Computed values

- Np2O2IBr (space group Imma): rev-vdW-DF2 (remark: doubtful) density of states within about 0.4 eV of the Fermi energy 1.807 states/eV per atom, spin polarisation of the electronic states near the Fermi level 99.91 %
- AuInTe2 (space group P21), (100) surface, 6.8 Å film: HSE06 hybrid DFT electron affinity 4.21 eV
- MgZn3S2Te2 (space group Pm), As substituting for Te (next to 2 Mg and 2 Zn), 12.5% As: r²SCAN+D3(BJ)-ATM (remark: doubtful: the moment doesn't fit the electron count, so bands are partly filled on this k-mesh) total magnetic moment per cell 0.778 Bohr magnetons, maximum spin magnetic moment on a single atom 0.223 Bohr magnetons
- Cd₂Zn₅S₇ (space group #160), point defect N_S (site 5 of 7), 1 in 21: r²SCAN+D4 (remark: doubtful: the moment doesn't fit the electron count, so bands are partly filled on this k-mesh) calculated largest Eg near the Fermi energy 1.885 eV, calculated gap between the highest occupied and lowest unoccupied levels 0.000 eV
- L12 VCo₃: DFT (PBEsol) lattice parameter a 3.466 Å, mass density 9.083 g cm⁻³, average distance from each atom to its closest neighbor 2.451 Å, separation of the closest pair of atoms 2.451 Å [observed: a = 3.562 Å (polycrystal, X-ray diffraction)]
- V₄AgTe₈ (space group #216), (001) surface, 5.4 Å film: DFT (PBEsol) E_surf 0.38 J m-2
- β-SrSi₂ (space group #141), point defect Zr_Sr, 1 in 10: r²SCAN+SOC density of states within about 0.4 eV of the Fermi energy 0.280 states/eV per atom
- FeCo₂NiPd (space group #2): r2SCAN meta-GGA net magnetization 1.51 μB/atom